Calculated properties

Within DFT-r2SCAN, HfSbTe [Immm] is found to have a compression modulus of 81 GPa.
Within perturbation theory (r2SCAN), TlSe-type InTlTe2 (temperature: 600, bands: hse06, carriers: electrons, doping: 19) is found to have an ion-clamped dielectric constant passed to AMSET of 11.2.
Within r2SCAN+rVV10, Sn5Cd6As12 [I-43m] is found to have a magnetic moment per atom of 0.0 μB per atom.
Pb2AgLi3Te4 [P3m1] was studied in r2SCAN+rVV10, where its formation energy from the elements equals -0.7 eV atom⁻¹.
Within HSE06+D3, KCd2GaTe4 [I-42m] is found to have a calculated smallest valence-to-conduction band separation at the same k-point of 0.70 eV, a calculated band gap with SOC of 0.54 eV, a mass density of 5.43 g cm⁻³ and an energy above the lowest-energy combination of other phases of 102 meV per atom.
Within DFT-r2SCAN, Mg2SnCN4 [P-3m1] is found to have a volume per atom of 11 A^3/atom.
LaB3O6 [R3] was studied in DFT-r2SCAN, where its volume per atom equals 9 A^3/atom. As measured, LaB3O6 (C2/c) has a volume of 10.60 Å³/atom (diffraction).
Within phonons alone in r2SCAN, at 300 K, PrNiGe [Pnma] is found to have an electronic mean free path ℓ at room temperature calculated with r²SCAN of 1.8 nm.